Computed values

MACE-MPA-0 (machine-learned potential) run on half-Heusler ErNiSb (F-43m), -2.25% biaxial strain in the (001) plane finished: strain energy Es = 15.09 meV atom⁻¹, half-trace of the in-plane stress tensor (compression negative) = -5.285 GPa
PBE run on Ba2BiTaO6 (R-3), under biaxial strain of -1% in the (0001) plane finished: a-axis lattice constant = 6.093 Å, cell parameter along the c axis = 15.02 Å, ρ = 7.848 g/cm^3, average distance from each atom to its closest neighbor = 2.189 Å, minimum first-shell coordination distance d_min of Ba = 2.736 Å, maximum distance from Ba to its first-shell neighbors = 2.736 Å
PET-OMAD-S (machine-learned potential) run on ordered In0.6Ga0.4N (R3m) finished: atomic volume = 13.9 Å^3/atom
PBEsol run on ZrSi5C5Sn (Cm) finished: mean Zr-site bond distance (CN = 4) = 2.420 Å
PET-OMAD-S (machine-learned potential) run on MgCd2ZnS4 (P3m1) finished: atomic volume = 22.8 Å^3/atom
MEAM (force field) run on Pd (Fm-3m) finished: isotropic shear modulus μ (Hill approximation) = 49.75 GPa, aggregate Young's modulus Y (VRH) = 137.6 GPa, energy relative to hcp = -19.97 meV atom⁻¹; vs experiment: shear modulus 43 GPa (polycrystal), Young's modulus 124 GPa (298 K)
PBE run on wurtzite CuI, uniaxial ε_[0001] = +3%, ε⊥ = 0 finished: lowest zone-centre optic mode frequency (negative when imaginary) = 42.79 cm-1
LDA run on GeTaVS6, isolated sheet, in-plane uniaxial ε = +3%, ⊥ shortest lattice translation finished: strain energy Es = 6.554 meV atom⁻¹, 2D uniaxial stress σ (positive in tension) = 2.044 N/m
HSE06 run on BaSrRu2O6 (Imm2), under biaxial strain of -1% in the (001) plane finished: calculated E_gap = 0.00 eV
PET-MAD-S 1.6 (machine-learned potential) run on NaCl-type CdTe finished: atomic volume = 28.2 Å^3/atom; vs experiment: CdTe (F-43m): volume 34.01 Å³/atom (diffraction)
revTPSS run on B2 TiCu finished: mean density of states in a window of roughly ±0.2 eV centred on EF = 0.713 states/eV per atom, average band velocity magnitude at EF = 3.241 10⁵ m/s, spin polarisation in the vicinity of the Fermi level = -9.34 %, maximum local spin moment = 0.611 Bohr magnetons
PBE0@PBE run on Sr3Si2Sb4 (C2/c) finished: calculated direct band gap = 1.665 eV
r2SCAN run on LaVO3 (Pm-3m) (remark: doubtful) finished: spin polarisation in the vicinity of the Fermi level = 99.94 %, maximum local spin moment = 1.715 Bohr magnetons; vs experiment: LaVO3 (distorted perovskite): ordered moment 1.3 μB (for V, 4.2 K, neutron diffraction)
PBE run on Sr2TiCrO6 (P4/mmm), -1.5% biaxial strain in the (001) plane finished: a-axis lattice constant = 3.832 Å, cell parameter along the c axis = 7.895 Å, ρ = 5.315 g/cm^3, average distance from each atom to its closest neighbor = 2.081 Å, minimum first-shell coordination distance d_min of Cr = 1.916 Å, maximum distance from Cr to its first-shell neighbors = 1.946 Å
GFN1-xTB (tight binding) run on W3MoSe8 (Pmm2), +1.5% biaxial strain in the (010) plane, other dimensions held (remark: doubtful) finished: electron effective mass m* = 0.96 mₑ
GW (G₀W₀@PBE) run on ordered Ga1.5Al0.5O3 (R3), uniaxial [0001] strain of +1.5% finished: calculated direct band gap = 5.413 eV; vs experiment: Ga1.5Al0.5O3 (alloy, monoclinic beta, C2/m): band gap 5.15 eV (film, XPS energy loss onset)
r2SCAN run on CuPt-ordered Ga0.5Al0.5As, uniaxial [0001] strain of -1.5% finished: atomic volume = 22.6 Å^3/atom
PBE run on BaZrAu4Al4 (P4mm) finished: mean density of states in a window of roughly ±0.2 eV centred on EF = 0.511 states/eV per atom
PBE run on 4H-ZnS, under biaxial strain of +1.6% in the (0001) plane finished: atomic volume = 20.6 Å^3/atom; vs experiment: unstrained ZnS (4-layer polytype, P63mc): volume 19.81 Å³/atom (diffraction)
PBEsol run on NaHF2 (R-3m), uniaxial [0001] strain of -3.6% finished: lowest zone-centre optic mode frequency (negative when imaginary) = 156.5 cm-1, ⟨ε∞⟩ = 1.722
r2SCAN run on rock-salt MgS (Fm-3m) (remark: without LO-TO splitting) finished: maximum zone-center phonon frequency (no LO-TO splitting) = 237 cm-1; vs experiment: highest zone-centre phonon 240 cm⁻¹ (infrared spectroscopy)
PBE+D3(BJ) run on ordered Mg0.75Zn0.25Se (Pm-3m) finished: atomic volume = 19.6 Å^3/atom
PBEsol run on Pd3Ni3GeSi2 (P-6), under biaxial strain of +0.8% in the (0001) plane finished: atomic volume = 12.7 Å^3/atom
PBEsol run on RuCoAl2 (P4/mmm) finished: atomic volume = 12.3 Å^3/atom